First-principles data

Q: What does r²SCAN give for SnGe2S2O4 (P1)?
A: The cell volume per atom is 18 A^3/atom.

Q: What does PET-OMat-S (machine-learned potential) give for Cs2O (R-3m)?
A: The cell volume per atom is 39 A^3/atom.
When it is measured, the volume is 33.10 Å³/atom (diffraction).

Q: What does GFN1-xTB (tight binding) give for Sn2GeSi (C2/m)?
A: The cell volume per atom is 27 A^3/atom.

Q: What does MACE-MPA-0 (machine-learned potential) give for hexagonal Gd2O3?
A: The cell volume per atom is 14 A^3/atom.
Experimentally, Gd2O3 (Ia-3) has a volume of 15.70 Å³/atom (diffraction).

Task: estimate the PET-MAD-S 1.6 (machine-learned potential) result for CdHgTe2 (R3m).
Answer: cell volume per atom 35 A^3/atom

Task: estimate the GGA-PBE result for MgZnO2 (P3m1) (-1% [0001] uniaxial strain).
Answer: cell volume per atom 12 A^3/atom

Q: What does SevenNet-0 (machine-learned potential) give for SnS2 (I-42d) (+1.2% biaxial strain parallel to (001))?
A: The cell volume per atom is 31 A^3/atom.

Q: What does EAM (force field) give for PdAg (P-6m2)?
A: The cell volume per atom is 16 A^3/atom.

Q: What does PET-OMat-S (machine-learned potential) give for FeIn2TiO6 (P-6m2)?
A: The cell volume per atom is 12 A^3/atom.

Q: What does PET-OMat-S (machine-learned potential) give for 24R-ZnS (R3m) (+3% biaxial strain parallel to (11-20))?
A: The cell volume per atom is 21 A^3/atom.
Experiment gives unstrained ZnS (16-layer polytype, P63mc) a volume of 19.78 Å³/atom (diffraction).

Q: What does PET-MAD-S 1.6+D3(BJ) (machine-learned potential) give for Sc4AlN5 (C2/m)?
A: The cell volume per atom is 11 A^3/atom.

Task: estimate the PET-OMAD-S (machine-learned potential) result for ScGaN2 (I41/amd).
Answer: cell volume per atom 10 A^3/atom

Task: estimate the PET-OMat-S (machine-learned potential) result for TiMoN2 (P-3m1).
Answer: cell volume per atom 10 A^3/atom

Task: estimate the PET-OMat-S (machine-learned potential) result for TaTi3O8 (Cmmm).
Answer: cell volume per atom 11 A^3/atom

Task: estimate the PET-OMat-S (machine-learned potential) result for As3Sb (Pm) (+1.6% uniaxial strain along [001]).
Answer: cell volume per atom 25 A^3/atom

Task: estimate the vdW-DF-C09 result for CdI2-type SnSe2.
Answer: cell volume per atom 25 A^3/atom
Experimentally, it has a volume of 25.73 Å³/atom (diffraction).